Simulation summary

Formula, Space group, Case, Functional, Remark, Result, measured
tetragonal CrWMo₂Pt₈, No. 139, -, DFT-r2SCAN, doubtful: the cell and its end members may not have kept one structure, ΔH_mix relative to WMoPt₄ (P4/mmm) and CrMoPt₄ (P4/mmm) -37.89 meV per atom, -
rhombohedral SrAlB₂O₆, No. 148, same cell size and shape as SrInB₂O₆, DFT-PBEsol, -, average DOS within approximately ±0.2 eV of the Fermi level 0.573 states/eV per atom, -
beta-Cu2HgI4, I-42m, -3% uniaxial strain along [001], DFT-HSE06, -, volume per atom 34 Å^3/atom, unstrained Cu2HgI4 (I-42m): volume 32.45 Å³/atom (diffraction)
rhombohedral Sb₃Se₂, No. 166, -, DFT (LDA), -, volume per atom 26 Å^3/atom, -
monoclinic Cd₃PbSn₂Se₄Te₂, No. 5, -, HSE12s, doubtful: the cell and its end members may not have kept one structure, ΔH_mix relative to Pb₂SnSe₂Te (Immm) and Cd₂SnSe₂Te (Immm) 4.667 meV per atom, -
cubic BaSrNb₂O₆, No. 225, under 7.5 GPa pressure, DFT (LDA), -, average DOS within approximately ±0.2 eV of the Fermi level 0.230 states/eV per atom, -
trigonal Na₂TiF₆, No. 162, -, DFT-PBEsol, without LO-TO splitting, highest phonon wavenumber at q = 0 (without LO–TO splitting) 590 cm-1, -
NiAs-type MgTe, -, (11-20) in-plane biaxial strain of -3%, DFT-r2SCAN, -, unit-cell edge length c 6.659 Å; crystal density 4.966 g cm⁻³; avg. NN distance r_NN 2.896 Å; shortest Te–neighbor distance in the first coordination shell 2.896 Å; maximum first-shell bond length around tellurium 2.964 Å; out-of-plane strain normal to (11-20) 2.557 %, "unstrained MgTe (wurtzite, P63mc): density 3.85 g/cm³"